DFT results

Formula, Symmetry, System, Method, Remark, Result, measured
Cs2AuScBr6, No. 139, NM calculation, r²SCAN+rVV10, -, enthalpy of formation -1.6 eV atom⁻¹, -
ordered NbBr0.5Cl0.5, No. 174, -, r²SCAN+rVV10, -, cell volume per atom 25 A^3/atom, -
NdAu5As2, No. 11, -, DFT (r2SCAN), 4f moments left out, total magnetic moment per atom 0.0 Bohr magnetons per atom, -
HgWTe2, No. 187, -, r²SCAN+D4, -, total magnetic moment per atom 0.0 Bohr magnetons per atom, -
K2Fe4O7, No. 162, -, r²SCAN+U, -, thermal pressure coefficient αK_T at 300 K calculated with r²SCAN+U 3.39 MPa/K, -
SrLaMnO4, No. 107, -, r²SCAN+U, the magnetic order is undecided, volume magnetization μ0M 0.49 T; absolute value of the spin polarization at EF 100 %; energy gain of the FM state over the most stable alternative spin configuration 2 meV per magnetic atom, -
chalcopyrite AgInSe2, I-42d, -, r²SCAN+rVV10, -, enthalpy of formation -0.5 eV atom⁻¹, formation enthalpy = -241.8 kJ/mol
Cs3Sb, P63/mmc, -, DFT (PBE), -, cell volume per atom 58 A^3/atom, -
K2Mg2(CO3)3, No. 194, -, r²SCAN+rVV10, -, total magnetic moment per atom 0.0 Bohr magnetons per atom, -
KBaFeO3, Cmce, -, r²SCAN+U, -, site magnetic moment (max.) 3.65 μB; volume magnetization μ0M 0.00 T; energy gain of the FM state over the most stable alternative spin configuration -157 meV per magnetic atom, -
NaClO4, No. 215, -, DFT (r2SCAN), -, enthalpy of formation -0.6 eV atom⁻¹, "NaClO4 (Cmcm): formation enthalpy = -383.3 kJ/mol, or -0.6621 eV/atom (298.15 K, evaluated thermochemical table)"
Ca4P2Te, No. 12, -, hybrid DFT (HSE06), -, cell volume per atom 34 A^3/atom, -
HfCr6Be6, No. 71, -, DFT (r2SCAN), -, site magnetic moment (max.) 2.56 μB; volume magnetization μ0M 0.00 T; absolute value of the spin polarization at EF 0.0 %; energy gain of the FM state over the most stable alternative spin configuration -237 meV per magnetic atom, -
YbAu, No. 63, -, DFT (r2SCAN), -, enthalpy of formation -0.9 eV atom⁻¹, -
Zr2BI2, No. 164, -, r²SCAN+rVV10, -, enthalpy of formation -1.0 eV atom⁻¹, -
Na3MnF6, No. 2, -, r²SCAN+U, -, calculated energy band gap 1.7 eV, -
CuCr2F8, No. 14, -, r²SCAN+U, -, density ρ 3.81 g/cc; ΔE vs. competing phases 25 meV per atom, -
LiMoF4, No. 12, -, DFT (r2SCAN), -, calculated energy band gap 2.5 eV, -
Pd2CoGa, No. 139, "double counting: fixed, kelvin: 600", "PBEsol+DMFT at 600 K with a fixed double counting, paramagnetic", -, "gap in the paramagnetic DMFT spectral function 0.0 eV; largest long-time local moment (z component, paramagnetic DMFT) 1.8 μB; largest equal-time local moment ⟨m_z²⟩^(1/2) from dynamical mean-field theory (DMFT) 1.95 μB", -
defect chalcopyrite CdAl2Te4, -, -, hybrid DFT (HSE06), -, calculated smallest valence-to-conduction band separation at the same k-point 2.58 eV, -
VReO6, Cm, -, hybrid DFT (HSE06), -, calculated energy band gap 2.9 eV, -
HAsO3, No. 1, -, r²SCAN+rVV10, -, total magnetic moment per atom 0.0 Bohr magnetons per atom, -
V2O2F, No. 12, -, r²SCAN+rVV10, -, cell volume per atom 10 A^3/atom, -
TlAgZn2Te4, I-42m, -, hybrid DFT (HSE06), -, calculated energy band gap 0.9 eV, -
CsNaCdTe2, I-4m2, -, DFT (r2SCAN), -, total magnetic moment per atom 0.0 Bohr magnetons per atom, -
Cs2TiI2Br4, No. 139, -, r²SCAN+rVV10, -, total magnetic moment per atom 0.0 Bohr magnetons per atom, -
Li3MoAl2, No. 129, NM calculation, DFT (r2SCAN), -, density ρ 2.67 g/cc; cohesive energy 2.98 eV atom⁻¹; DOS at EF 0.45 per eV per atom, -
SrLa3InAl7, No. 160, -, DFT (r2SCAN), -, total magnetic moment per atom 0.0 Bohr magnetons per atom, -
CuCl2, No. 14, -, DFT (r2SCAN), -, site magnetic moment (max.) 0.49 μB; volume magnetization μ0M 0.00 T; energy gain of the FM state over the most stable alternative spin configuration -58.1 meV per magnetic atom, "CuCl2 (C2/m): ordered moment = 0.5 μB (for Cu, at 2 K, by neutron diffraction, on a powder)"
BaAl2, No. 227, -, DFT (r2SCAN), -, total magnetic moment per atom 0.0 Bohr magnetons per atom, -
Ba2TaO3(BO3), Cmcm, -, DFT (r2SCAN), -, total magnetic moment per atom 0.0 Bohr magnetons per atom, -
YbSiH6, No. 15, -, DFT (PBE), -, density ρ 5.10 g/cc; ΔE vs. competing phases 82 meV per atom; cohesive energy 2.63 eV atom⁻¹; DOS at EF 0.03 per eV per atom, -